Simulation summary

We ran PBE0@PBE on NaPdPSe4 in I4/mcm, no. 140 ((100) in-plane biaxial strain of -1%) and found that its theoretical band gap is 2.27 eV.
When cubic rubidium germanium bromide in Pm-3m, no. 221 is calculated with DFT (r2SCAN), the lowest optical phonon at the zone centre (negative if imaginary) is -88.97 cm⁻¹.
We ran PBE0@PBE on Cd3Mg3SeTe5 in Cm and found that its theoretical smallest direct gap is 2.669 eV.
We ran DFT-PBEsol on wurtzite aluminum nitride in P63mc, no. 186 and found that its volume is 10.5 Å³/atom. Measurements on it find a volume of 10.43 Å³/atom (diffraction).